First-principles data

crystal  space group  system  method  remark  result  lab value
SnMgNa₂  P6₃/mmc  (0001) biaxial strain, ε = -3%  GGA-PBEsol  -  (0001) out-of-plane strain 1.065 %  -
Mg3ZnO4  C2/m  +1% biaxial strain in the (001) plane  GGA-PBE  without LO-TO splitting  highest phonon wavenumber at q = 0 (without LO–TO splitting) 532 cm^-1  -
Li4CuCoO4  P2/m  -  r2SCAN+rVV10  doubtful: it includes the strain energy of another functional's geometry  ΔHf -1.59 eV per atom  -
ordered W₀.₅Mo₀.₅Te₂  -  isolated sheet  PBE0  -  theoretical band gap 2.17 eV  -
rock-salt HfC  Fm-3m  -  GGA-PBE  -  mean atomic volume 12.6 Å³ per atom  -
Ta₂LiNaO₆  P4/mmm  -  GGA-PBE  doubtful: it includes the strain energy of another functional's geometry  ΔHf -2.70 eV per atom  -
GaN  P63/mmc  -  HSE06@PBE  -  theoretical band gap 2.44 eV  GaN (P63mc): band gap = 3.34 eV
KGdMo2O6  P4/mmm  -  PET-OMat-S (machine-learned potential)  -  G_VRH 51.23 GPa; Hill-averaged Young's modulus 138.7 GPa; c11 201.3 GPa; c12 160.6 GPa; c13 90.83 GPa; c33 344.7 GPa  -
ordered GaTe₀.₅Se₀.₅  -  isolated sheet, εxx = +4.5%, other strain components zero, x ∥ shortest lattice vector  GGA-PBE  -  strain energy 11.40 meV per atom; uniaxial stress (tension positive) 2.351 N/m  -
Ga₂Co₃Mn₃N₂  Pmmm  (100) biaxial strain, ε = -2%  PET-OMat-S (machine-learned potential)  -  strain energy 9.888 meV per atom; mean in-plane normal stress in the tension-positive convention -7.787 GPa  -
ReWS₂Se₂  -  isolated sheet  PBEsol+SOC  doubtful  work function 4.61 eV  -
AuCa₂N  Fm-3m  -  GGA-PBE  doubtful: the cell is unstable against strain in DFT  c11 158.9 GPa; c12 13.99 GPa; c44 -23.81 GPa  -
V2Ir3Cu3  P-4m2  at 10 GPa  GGA-PBEsol  -  volume change -3.657 %  -
α-Ga₂O₃  R-3c  uniaxial [11-20] strain of -2.4%  GFN1-xTB (tight binding)  -  strain energy 1.962 meV per atom; longitudinal stress in uniaxial tension (+) or compression (−) -2.211 GPa  -
rock-salt ScN  -  -  GGA-PBE  without LO-TO splitting  highest phonon wavenumber at q = 0 (without LO–TO splitting) 283 cm^-1  ScN (Fm-3m): highest zone-centre phonon = 340.7 cm⁻¹ (film, spectroscopic ellipsometry)
In2GaAl3As6  Cm  -  GGA-PBE  -  mean atomic volume 25.4 Å³ per atom  -
Al₄Ba  I4/mmm  -  PET-MAD-S 1.6 (machine-learned potential)  -  min. optical phonon freq. at Γ (imag. as negative) 100.5 cm^-1  -
NbZrO₄  P-4m2  -  MACE-MPA-0 (machine-learned potential)  -  min. optical phonon freq. at Γ (imag. as negative) 39.50 cm^-1  -
ordered AlSe₀.₅S₀.₅  -  isolated sheet, under an in-plane biaxial strain of +3%  revPBE  doubtful  reciprocal of the direction-averaged inverse hole effective mass 2.467 m_e  -
ordered In₀.₂₅Ga₀.₇₅P  P-4m2  -  GFN1-xTB (tight binding)  -  bulk modulus B 72 GPa  -
PbCsI₃  Pm-3m  -  GGA-PBE  -  mean atomic volume 52.0 Å³ per atom  PbCsI3 (Pnma): volume = 47.46 Å³/atom (295 K, diffraction)
CdI2  -  sheet, -0.8% biaxial strain in its plane  HSE  -  conduction band minimum below the vacuum level 3.42 eV  -
ordered Mg₀.₂₅Zn₀.₇₅S  P3m1  (0001) biaxial strain, ε = +3%  MACE-MPA-0+D3(BJ) (machine-learned potential)  -  mean atomic volume 21.0 Å³ per atom  -
Si  Ia-3  -  r²SCAN  -  mean atomic volume 18.3 Å³ per atom  volume = 18.26 Å³/atom (diffraction)
ordered W₀.₅Mo₀.₅O₃  P2₁/m  (001) biaxial strain, ε = +1%  WC  -  reciprocal of the direction-averaged inverse hole effective mass 1.743 m_e  -
SnSi4C5  R3m  -1.2% biaxial strain in the (10-10) plane  PET-OMAD-S (machine-learned potential)  -  strain energy 4.810 meV per atom; mean in-plane normal stress in the tension-positive convention -5.769 GPa  -
erniggliite (Tl₂As₂SnS₆)  -  -  PET-OMAD-S (machine-learned potential)  -  mean atomic volume 24.9 Å³ per atom  volume = 25.17 Å³/atom (diffraction)
Hf3NbO8  Amm2  +2.25% biaxial strain in the (001) plane  GGA-PBE  -  theoretical band gap 0.00 eV  -
L12 Pt₃Ag  Pm-3m  -  PW91  -  density of states within about 0.2 eV of the Fermi energy 0.936 states/eV per atom; average Fermi velocity 4.202 10⁵ m/s  -
ZnNi₂Nb  P4/mmm  -  PET-OMat-S (machine-learned potential)  -  G_VRH 70.74 GPa; Hill-averaged Young's modulus 185.9 GPa; c11 253.7 GPa; c12 119.2 GPa; c13 137.8 GPa; c33 203.9 GPa  -
TiCa₃CAs₂  P-6m2  at p = 2 GPa  GGA-PBE  not the ground state  volume change -3.449 %  -
rhombohedral BiFeO3  R3c  -1.2% biaxial strain in the (0001) plane  SevenNet-0 (machine-learned potential)  -  mean atomic volume 12.7 Å³ per atom  unstrained BiFeO3 (R3c): volume = 12.40 Å³/atom (10 K, diffraction)